Computed values

trigonal NaNbO2 in P-3m1, no. 164 / SevenNet-0 (machine-learned potential) / volume 12.6 Å³/atom; vs lab value: NaNbO2 (P63/mmc): volume = 11.01 Å³/atom (diffraction)
HgZnSe2 in P3m1, at 1 GPa / PBE+SOC / calculated bandgap 0.00 eV
tetragonal ordered In0.5Ga0.5P0.5As0.5 in P-4m2, no. 115, -3.6% biaxial (110) strain at constant perpendicular cell length / PET-OMat-S (machine-learned potential) / elastic strain energy 29.55 meV atom⁻¹ / mean in-plane normal stress in the tension-positive convention -5.661 GPa
trigonal Mg2ZnO3 in P-3m1, no. 164, biaxial ε∥ = +2%, (0001) plane / DFT-PBEsol (remark: without LO-TO splitting) / ω_max(Γ) 617 cm⁻¹
orthorhombic ordered In0.75Ga0.25Sb in Amm2, no. 38 / PET-OMat-S (machine-learned potential) (remark: without LO-TO splitting) / ω_max(Γ) 178 cm⁻¹
orthorhombic ordered Ba0.5Sr0.5TiO3 in Amm2, no. 38 / DFT-PBEsol (remark: doubtful) / reciprocal of the direction-averaged inverse hole effective mass 1.181 mₑ
AlGaV2Se8 in C2, -0.75% biaxial strain in the (001) plane / DFT-PBE (remark: doubtful: it includes the strain energy of another functional's geometry) / elastic strain energy 4.202 meV atom⁻¹
monoclinic In4Ga2As3Sb3 in C2, no. 5 / DFT-r2SCAN / volume 29.5 Å³/atom
Fe2PtNi9 in P4/mmm / PET-OMat-S (machine-learned potential) / B0 186 GPa
cubic MgLiSn in F-43m, no. 216 / PBE+D3(BJ) (remark: doubtful) / lowest optical-branch frequency at the BZ center (negative for an imaginary mode) 169.8 cm⁻¹
Pt3IrSi4 in Pm / DFT (LDA) / volume 14.5 Å³/atom
tetragonal ordered Sn0.5Ge0.5Te in P4/mmm, no. 123, +3% biaxial (001) strain at constant perpendicular cell length / vdW-DF2 / elastic strain energy 17.44 meV atom⁻¹ / mean in-plane normal stress in the tension-positive convention 2.526 GPa